At the PBEsol level, BaNbMnBi2 in I-4m2, No. 119 shows a density of states within about 0.2 eV of the Fermi level of 0.546 states/eV per atom, a spin polarisation near the Fermi level of -39.74 % and a largest spin moment on one atom of 3.084 μB. According to optB88-vdW, Co2PdNi in P2_1/m, No. 11 has a magnetic moment of 1.1 μB/atom. According to PET-OMat-S (machine-learned potential), cristobalite-like boron phosphate has a volume of 11 Å³/atom. In experiments on it, the volume is 10.38 Å³/atom (diffraction). At the PBE level, a two-dimensional structure of aluminium iodide (remark: without LO-TO splitting) shows a highest zone-center phonon of 327 cm-1. According to r²SCAN, CoPd in P6_3/mmc, No. 194 has a formation energy of 0.1 eV/atom. According to PBEsol, TiIrCoAl in P4mm has a calculated band gap of 0.0 eV. According to r²SCAN, thortveitite-type cadmium pyrovanadate (-2.4% (001) biaxial strain) has a hole mass (harmonic mean over directions) of 2.164 m_e, an energy relative to the unstrained cell of 4.906 meV/atom and a mean in-plane stress, positive in tension of -2.202 GPa. According to PBE, pre-perovskite PbTiO3 in I4/m (-1% uniaxial strain along [110]) has a lattice constant c of 3.808 Å, a density of 6.638 g/cm³, a mean distance to the nearest neighbour of 1.931 Å, a shortest distance from Pb to its first shell of neighbours of 2.257 Å, a longest distance from Pb to its first shell of neighbours of 2.610 Å and a mean transverse strain of 0.150 %. As measured, unstrained PbTiO3 (P4mm) has a density of 7.94 g/cm³. As measured, unstrained PbTiO3 (I4/m) has a = 12.385, c = 3.82 Å (293 K, diffraction). At the HSE06 level, ordered In0.8Al0.2As in I-4m2, No. 119 shows a calculated smallest direct gap of 0.860 eV. At the MACE-MPA-0 (machine-learned potential) level, PbMgZnN2 in P2/c shows a lowest optical phonon at the zone centre (negative if imaginary) of -129.8 cm⁻¹. According to r²SCAN, TaTiAl2 in I4/mmm, No. 139 (remark: doubtful: it includes the strain energy of another functional's geometry) has a formation energy of -0.4 eV/atom. At the revPBE level, Mo4FeNiB4 in C2/m, No. 12 shows a density of states within about 0.2 eV of the Fermi level of 0.489 states/eV per atom. According to PBEsol+SOC, ordered Sn0.125Ge0.25Si0.625 in P3m1, No. 156 (+0.8% (0001) biaxial strain) has a density of states within about 0.2 eV of the Fermi level of 0.113 states/eV per atom. At the GFN1-xTB (tight binding) level, lonsdaleite (carbon) (at a pressure of 4 GPa) shows a volume of 6 Å³/atom. In the lab, C (P63/mmc) at ambient pressure shows a volume of 5.66 Å³/atom (diffraction). According to PET-OMAD-S (machine-learned potential), Pb3SiS8 in R-3m, No. 166 has an elastic constant C44 of 16.95 GPa, a Poisson's ratio (Hill average) of 0.284, a longitudinal speed of sound in a polycrystal of 3.215 km/s, a transverse speed of sound in a polycrystal of 1.767 km/s and an elastic Debye temperature of 205.4 K. At the PBE level, ZrSi3O8 in Fmm2, No. 42 (ε = -3% along [001], all other strain components zero) shows an electron effective mass of 0.69 m_e.